DFT results

crystal, space group, system, measured, method, remark, highest-frequency Γ mode without LO–TO splitting [cm-1]
Ba2MgSeO6, Fm-3m, -, -, PBEsol, without LO-TO splitting, 668
ordered Cs0.25Rb0.5Na0.25F, Imm2, -, -, PBEsol, without LO-TO splitting, 310
PdCs2Br3Cl, Amm2, -, -, AM05, without LO-TO splitting, 298
Au2CsF3, Immm, -, -, PBEsol, without LO-TO splitting, 497
AgIO3, R3m, -, -, vdW-DF3-opt2, without LO-TO splitting, 679
Cu4Ni, I4/m, "(001) biaxial strain, ε = -2.4%", -, r2SCAN, without LO-TO splitting, 262
ZnNiPdCa2, Imm2, -, -, PBEsol, without LO-TO splitting, 220
Ga7As6P, I-4m2, -, -, PET-MAD-S 1.6+D3(BJ) (machine-learned potential), without LO-TO splitting, 355
HfSeH2, R3m, "(0001) biaxial strain, ε∥ = -2.25%, ε⊥ = 0", -, HSE06, without LO-TO splitting, 1521
ordered In0.125Ga0.625Al0.25Sb, R3m, -, -, PET-OMAD-S (machine-learned potential), without LO-TO splitting, 317
VRh, Cmmm, -, -, PBEsol, without LO-TO splitting, 310
CaNi2AgZn2, P-3m1, -, -, vdW-DF2, without LO-TO splitting, 185
Hf2ZrRh, P4/mmm, -, -, rVV10, without LO-TO splitting, 184
GaZnNiRu, F-43m, -, -, vdW-DF2, without LO-TO splitting, 188
CrTiSi3C5, P3m1, -, -, SevenNet-0 (machine-learned potential), without LO-TO splitting, 794
Nb2IrPt5, I4/mmm, "-3% uniaxial strain along [100], other dimensions held", -, PET-OMat-S (machine-learned potential), without LO-TO splitting, 194
ZnN6, P21/c, -1.5% uniaxial strain along [010], -, r2SCAN+D3(BJ), without LO-TO splitting, 2286
Zr3Lu, P-6m2, -, -, PET-OMat-S (machine-learned potential), without LO-TO splitting, 157
CaIn2O4, Fd-3m, on the lattice of CaY2O4, -, r2SCAN+D3(BJ), without LO-TO splitting, 531
Sb2Se2Te, R3m, "-3% strain along the [0001] axis, no transverse cell relaxation", -, PET-OMat-S+D3(BJ) (machine-learned potential), without LO-TO splitting, 189
Ba2CoSn, R3m, -, -, r2SCAN, without LO-TO splitting, 155
IrCrTa2, P4/mmm, at 4 GPa, -, r2SCAN, without LO-TO splitting, 288
ordered CuIn0.5Al0.5Te0.5Se1.5, P1, -, -, PBEsol, without LO-TO splitting, 333
Ru2TiGe, Fm-3m, under +1.8% shear between [110] and [001], -, PET-MAD-S 1.6 (machine-learned potential), without LO-TO splitting, 237
Na3AgTe, P63/m, -, -, SevenNet-l3i5 (machine-learned potential), without LO-TO splitting, 234
BeHg4Se4Te, Imm2, -, -, MACE-MPA-0 (machine-learned potential), without LO-TO splitting, 442
hexagonal ZnTe, P6_3mc, "(11-20) biaxial strain, ε = +1%", "unstrained ZnTe (zinc blende, F-43m): highest zone-centre phonon = 177 cm⁻¹ (single crystal, 300 K, off-resonance Raman)", PBEsol, without LO-TO splitting, 180
AgBa2RbBr6, R3, -, -, r2SCAN, without LO-TO splitting, 134
ZnLa2Ca, P4/mmm, "(100) biaxial strain, ε = -0.8%", -, r2SCAN, without LO-TO splitting, 138
SnSr2I6, C2/m, "(001) biaxial strain, ε = +3%", -, LDA, without LO-TO splitting, 147
rock-salt GaN, Fm-3m, +4.5% biaxial strain in the (110) plane, unstrained GaN (F-43m): highest zone-centre phonon = 552 cm⁻¹, GFN1-xTB (tight binding), without LO-TO splitting, 85
Hf3MgN4, Pm-3m, under +2.4% shear between [001] and [110], -, PET-OMAD-S (machine-learned potential), without LO-TO splitting, 549